With MACE-MPA-0 (machine-learned potential), we obtain for NbHfSr$_2$O$_6$ in P4/mmm, #123 (remark: without LO-TO splitting) a top zone-centre optical mode of 709 1/cm.

Calculations on hexagonal La2O2S in P-3m1 (+2.4% biaxial strain in the (11-20) plane) with DFT-PBEsol (remark: without LO-TO splitting) yield a top zone-centre optical mode of 389 1/cm.

With PET-OMat-S (machine-learned potential), we obtain for Ru$_2$ThGe$_2$ in I4/mmm, #139 (ε_[110] = +0.8%, uniaxial) (remark: without LO-TO splitting) a top zone-centre optical mode of 277 1/cm.

With MACE-MPA-0 (machine-learned potential), we obtain for HfTiSnSiO8 in Pmmm (remark: without LO-TO splitting) a top zone-centre optical mode of 855 1/cm.

With PBE+D3, we obtain for SnSSe in P2/m, #10 (ε_[001] = +2%, uniaxial) (remark: without LO-TO splitting) a top zone-centre optical mode of 293 1/cm.

With DFT-PBE, we obtain for ZnCdMg$_2$Se$_4$ in Pm, #6 (ε_[100] = +2%, uniaxial) (remark: without LO-TO splitting) a top zone-centre optical mode of 276 1/cm.

Calculations on LiBSe$_2$ in P3m1, #156 with revPBE+D3(BJ) (remark: without LO-TO splitting) yield a top zone-centre optical mode of 803 1/cm.

Calculations on hexagonal HgO (under biaxial strain of +1.5% in the (0001) plane, other dimensions fixed) with PBE+D3(BJ) (remark: without LO-TO splitting) yield a top zone-centre optical mode of 556 1/cm.

Calculations on tetragonal WO$_3$ in P4/ncc, #130 (under an applied pressure of 2 GPa) with DFT-PBEsol (remark: without LO-TO splitting) yield a top zone-centre optical mode of 1066 1/cm.

When Ag3SbS3 (R3c) at ambient pressure is measured, the highest zone-centre phonon is 322 cm⁻¹ (powder, 77 K, infrared absorption). Calculations on pyrargyrite (Ag$_3$SbS$_3$) (under an applied pressure of 1 GPa) with DFT-PBE (remark: without LO-TO splitting) yield a top zone-centre optical mode of 323 1/cm.

Calculations on Ba2OTe in P3m1 (at 3 GPa) with DFT-PBE (remark: without LO-TO splitting) yield a top zone-centre optical mode of 333 1/cm.

Measurements on unstrained CdTe (F-43m) find a highest zone-centre phonon of 141 cm⁻¹ (Raman scattering). With PET-MAD-S 1.6 (machine-learned potential), we obtain for zinc-blende CdTe in F-43m (on the lattice of HgTe) (remark: without LO-TO splitting) a top zone-centre optical mode of 128 1/cm.

With DFT-PBE, we obtain for Li3AuBr4 in I4/mmm (remark: without LO-TO splitting) a top zone-centre optical mode of 257 1/cm.

Calculations on cubic PbCsF$_3$ in Pm$\bar{3}$m, #221 ((001) in-plane biaxial strain of +2%) with DFT (LDA) (remark: without LO-TO splitting) yield a top zone-centre optical mode of 259 1/cm.

With PET-MAD-S 1.6 (machine-learned potential), we obtain for ScYN$_2$ in P4/mmm, #123 (ε_[110] = -0.8%, uniaxial) (remark: without LO-TO splitting) a top zone-centre optical mode of 513 1/cm.

With DFT-PBEsol, we obtain for WZrC$_2$ in P$\bar{6}$m2, #187 (under biaxial strain of +2% in the (0001) plane, other dimensions fixed) (remark: without LO-TO splitting) a top zone-centre optical mode of 661 1/cm.

With DFT-PBE, we obtain for B$_2$NP in R3m, #160 (remark: without LO-TO splitting) a top zone-centre optical mode of 971 1/cm.

With PBE+U, we obtain for Ti$_2$ZrPb$_3$O$_9$ in P4/mmm, #123 (remark: without LO-TO splitting) a top zone-centre optical mode of 706 1/cm.

Calculations on Ag$_2$S in Fm$\bar{3}$m, #225 with PET-OMat-S (machine-learned potential) (remark: without LO-TO splitting) yield a top zone-centre optical mode of 66 1/cm.

Experimentally, Cs2TeCl6 (Fm-3m) at ambient pressure has a highest zone-centre phonon of 286 cm⁻¹ (powder, Raman). Calculations on vacancy-ordered double perovskite Cs$_2$TeCl$_6$ in Fm$\bar{3}$m, #225 (under an applied pressure of 1 GPa) with DFT-PBEsol (remark: without LO-TO splitting) yield a top zone-centre optical mode of 285 1/cm.

With SevenNet-l3i5 (machine-learned potential), we obtain for GaSrLiP$_2$ in I$\bar{4}$m2, #119 ([110] axis strained by +2%, remaining dimensions unchanged) (remark: without LO-TO splitting) a top zone-centre optical mode of 409 1/cm.

In experiments on unstrained GaInP2 (alloy, F-43m), the highest zone-centre phonon is 372 cm⁻¹ (infrared transmission). Calculations on CuPt-ordered GaInP$_2$ (ε_[0001] = +1.5%, uniaxial) with PET-OMat-S (machine-learned potential) (remark: without LO-TO splitting) yield a top zone-centre optical mode of 329 1/cm.

With DFT-PBE, we obtain for ZnNaAs in P4/nmm, #129 (under biaxial strain of +2.25% in the (001) plane, other dimensions fixed) (remark: without LO-TO splitting) a top zone-centre optical mode of 208 1/cm.

With DFT-PBEsol, we obtain for TiSiC2 in P3m1 (+0.5% uniaxial strain along [0001]) (remark: without LO-TO splitting) a top zone-centre optical mode of 720 1/cm.

With DFT-r2SCAN, we obtain for CdMgSSe in P3m1, #156 ((10$\bar{1}$0) in-plane biaxial strain of -2.4%) (remark: without LO-TO splitting) a top zone-centre optical mode of 317 1/cm.

With DFT-PBEsol, we obtain for GeNiSi in F$\bar{4}$3m, #216 (remark: without LO-TO splitting) a top zone-centre optical mode of 274 1/cm.

Calculations on AlZr$_2$Sc in Fm$\bar{3}$m, #225 with PET-OMat-S (machine-learned potential) (remark: without LO-TO splitting) yield a top zone-centre optical mode of 241 1/cm.

Experimentally, unstrained Ge (4-layer polytype, P63/mmc) has a highest zone-centre phonon of 299 cm⁻¹ (powder, Raman). Calculations on hexagonal-diamond Ge in P63/mmc (-1% biaxial strain in the (0001) plane) with DFT-PBE (remark: without LO-TO splitting) yield a top zone-centre optical mode of 287 1/cm.

Calculations on MgMnCo2Ag2 in P21/m with SevenNet-l3i5 (machine-learned potential) (remark: without LO-TO splitting) yield a top zone-centre optical mode of 299 1/cm.

With PET-OMAD-S (machine-learned potential), we obtain for Ga$_2$CaP$_2$ in P6$_3$/mmc, #194 (under an applied pressure of 1 GPa) (remark: without LO-TO splitting) a top zone-centre optical mode of 313 1/cm.

With PET-OMAD-S (machine-learned potential), we obtain for Hf3Nb3C4 in P3m1 (remark: without LO-TO splitting) a top zone-centre optical mode of 633 1/cm.

Calculations on Sn$_2$CdPb$_3$Te$_6$ in Amm2, #38 with MACE-MPA-0 (machine-learned potential) (remark: without LO-TO splitting) yield a top zone-centre optical mode of 105 1/cm.